DFT results

We ran DFT-HSE06 on CrRe3Fe2Al2 (Fmmm) and found that its average volume per atom is 12.9 Å³/atom.
When delafossite CuLaO2 is calculated with DFT-r2SCAN, the average volume per atom is 18.1 Å³/atom. Experiment gives CuLaO2 (R-3m) a volume of 18.10 Å³/atom (diffraction).
We ran SevenNet-l3i5+D3(BJ) (machine-learned potential) on cubic intermetallic NbRhSn (F-43m, no. 216) and found that its average volume per atom is 19.5 Å³/atom. When it is measured, the volume is 19.21 Å³/atom (diffraction).
We ran PET-MAD-S 1.6 (machine-learned potential) on tetragonal Rb2O (rubidium oxide) (P4_2/mnm, no. 136) and found that its average volume per atom is 30.0 Å³/atom. Measurements on Rb2O (Fm-3m) find a volume of 25.52 Å³/atom (diffraction).
We ran PET-OMat-S (machine-learned potential) on tetragonal LiAlI4 (lithium aluminum iodide) (I-4, no. 82) and found that its average volume per atom is 44.9 Å³/atom.
We ran SCAN+rVV10 on hexagonal intermetallic TaRhNi (P6_3/mmc, no. 194) and found that its average volume per atom is 13.5 Å³/atom.
When hexagonal intermetallic Cd3Ag3Al2 (P-62m, no. 189) is calculated with PET-OMAD-S (machine-learned potential), the average volume per atom is 19.0 Å³/atom.
We ran DFT-HSE06 on InGa3P3Bi (R3m) and found that its average volume per atom is 24.4 Å³/atom.
When Cs3ScF6 (I4/m) is calculated with r2SCAN+SOC, the average volume per atom is 21.9 Å³/atom.
We ran BEEF-vdW on monoclinic intermetallic CaYPt2 (C2, no. 5) and found that its average volume per atom is 23.1 Å³/atom.
We ran r2SCAN-L on rhombohedral ordered MgHf0.5Ti0.5O3 (R3, no. 146) and found that its average volume per atom is 10.7 Å³/atom.
When AgIn5Se8 (P-42m) is calculated with PET-MAD-S 1.6 (machine-learned potential), the average volume per atom is 29.0 Å³/atom. Measurements on AgIn5Se8 (P-42m) find a volume of 27.86 Å³/atom (diffraction).
We ran DFT-PBEsol on orthorhombic AgAlS2 (silver aluminum sulfide) (Pna2_1, no. 33) and found that its average volume per atom is 20.7 Å³/atom. Experimentally, AgAlS2 (P3m1) has a volume of 18.14 Å³/atom (diffraction).
We ran DFT-HSE06 on orthorhombic intermetallic Ta3Co2Rh3 (Cmmm, no. 65) and found that its average volume per atom is 14.3 Å³/atom.
We ran r2SCAN+SOC on trigonal La3SbBi2 (P-3m1, no. 164) and found that its average volume per atom is 36.2 Å³/atom.
When hexagonal LaIrGe (lanthanum iridium germanide) (P6_3/mmc, no. 194) is calculated with MACE-MPA-0 (machine-learned potential), the average volume per atom is 22.9 Å³/atom.